Computed values

1. ScTaTiFe3 (I4/mmm): r2SCAN+rVV10 ΔH_f -0.09 eV atom⁻¹
2. AgInTe2 (P-4m2): MS2 (remark: doubtful: it includes the strain energy of another functional's geometry) ΔH_f -0.23 eV atom⁻¹; vs experiment: AgInTe2 (I-42d): formation enthalpy -115 kJ/mol (at 298 K, by electromotive force measurements)